With r²SCAN+rVV10, we obtain for MnIn2F6 in P-1, no. 2 a largest atomic moment of 4.12 μB, a magnetisation of 0.00 T and a lead of parallel spins over the best other order of -2 meV per magnetic atom.
Calculations on CaF2-type CoSi2 with DFT-PBEsol yield a volume of 12.5 Å³/atom. In the lab, it shows a volume of 12.87 Å³/atom (diffraction).
With DD-r²SCANH with spin-orbit coupling, we obtain for CaNbO4 in P-1, no. 2 a calculated band gap of 5.99 eV.
With Boltzmann equation in r²SCAN+rVV10, we obtain for ordered Mg0.25Cd0.25Zn0.5Se in I-42m, no. 121 a share of the lattice thermal conductivity that is tunnelling between modes at 300 K by the Boltzmann equation in r2SCAN of 1.52 %, a ratio of the best direction's lattice thermal conductivity to the worst's at 300 K by the Boltzmann equation in r2SCAN of 1.11, a lattice thermal conductivity in its worst direction at 300 K by the Boltzmann equation in r2SCAN of 6.58 W/(m K), a mean width of the phonons, as a share of their frequency, in r2SCAN with dispersion forces at 300 K of 1.1 % and a mean lattice thermal conductivity at 300 K by the Boltzmann equation in r2SCAN of 7.07 W/(m K).
Calculations on SrSi6N8 in Imm2, no. 44 with HSE06, on the structure from r²SCAN, of the electrons alone, at long wavelengths yield a refractive index in HSE06 of 2.046 and a birefringence in HSE06 of 0.051.
Calculations on Y3Mg2Ru in Cmmm, no. 65 with optB86b-vdW yield a formation energy of -0.21 eV/atom.
With r²SCAN+rVV10, we obtain for SbAs2Se6 in C2/c, no. 15 a net magnetic moment of 0.00 μB/atom.
With r²SCANh, we obtain for BaTa2O6 in Pbam, no. 55 a net magnetic moment of 0.00 μB/atom.